1. zinc blende Ga0.75Sc0.25N with Y on 4.17% of the cation sites, stress-free, one quasi-random Ga34Sc12Y2N48 cell: r2SCAN (remark: not checked against measurements) cell parameter a 4.625 Å
2. Na3B20 (Cmmm), cell edges c, a, b in order of increasing length: r2SCAN unit-cell edge length a 5.676 Å, unit-cell parameter b 18.622 Å, cell length c 4.127 Å; vs measured: a = 5.701, b = 18.695, c = 4.151 Å (diffraction, on the paper's own axes)
3. wurtzite GaN with Mg on 25% of the cation sites and Ti on 25% of the cation sites, stress-free, one quasi-random Ga24Mg12Ti12N48 cell: r2SCAN (remark: not checked against measurements) cell parameter a 3.263 Å, cell length c 5.177 Å
4. wurtzite AlN co-doped with Ca (16.7% of cation sites) and Zr (16.7% of cation sites), (0001) epitaxial film, -3% biaxial strain, alloy modeled by one Al32Ca8Zr8N48 SQS: r2SCAN (remark: not checked against measurements) cell parameter a 3.210 Å, cell length c 5.312 Å
5. rutile TiO2 with 4 Ga for Ti and 4 Ta for Ti in 8 formula units, lowest arrangement found, stress-free, space group P-421m, the ideal rutile cell's axes a ≤ b: PBEsol (remark: not checked against measurements) lattice parameter along the a axis 4.640 Å, unit cell parameter b 4.640 Å, unit-cell dimension c 3.032 Å, V/f.u. 32.63 Å3
6. perovskite BaTiO3 with 1 Ba for Ti and 1 O vacancy in 8 formula units, lowest arrangement found, stress-free, space group Cm, pseudocubic axes a ≤ b ≤ c: r2SCAN+rVV10 (remark: not checked against measurements) lattice parameter along the a axis 4.030 Å, unit cell parameter b 4.030 Å, unit-cell dimension c 4.444 Å, V/f.u. 72.18 Å3, avg. ∠M–X–M (X = anion linking MX₆ octahedra) 163.4 degrees, maximum deviation of the cell angles from 90° 0.5 degrees
7. Y-substituted polar orthorhombic HfO2 with Y on 6.25% of cation sites and 1.56% of the O sites vacant to compensate it, (001) epitaxial film, -1% biaxial strain, alloy modeled by one Hf30Y2O63 SQS: LDA (remark: not checked against measurements) cell parameter a 5.142 Å, b-axis lattice parameter 4.943 Å, cell length c 5.062 Å
8. Al0.75Sc0.25N (wurtzite), O content 6.25% of anion sites, compensating cation vacancies 2.08% of cation sites, (0001) epitaxial film, 0% biaxial strain, alloy modeled by one Al35Sc12N45O3 SQS: PBEsol (remark: not checked against measurements) cell parameter a 3.228 Å, cell length c 4.994 Å